Calculated properties

In the lab, Ag2SO3 (P21/c) shows a volume of 14.69 Å³/atom (diffraction). r2SCAN+rVV10 gives silver sulfite (Ag₂SO₃) [P2₁/c, #14] an average volume per atom of 14 A^3/atom.
DFT (r2SCAN) gives Pd₁₃Te₂ [P1̄, #2] a calculated density of 11.43 g/cm³, a signed distance to the hull of all other phases (positive above) of 19 meV atom⁻¹, a cohesive energy of the solid of 4.00 eV per atom and a DOS at E_F of 0.65 per eV per atom.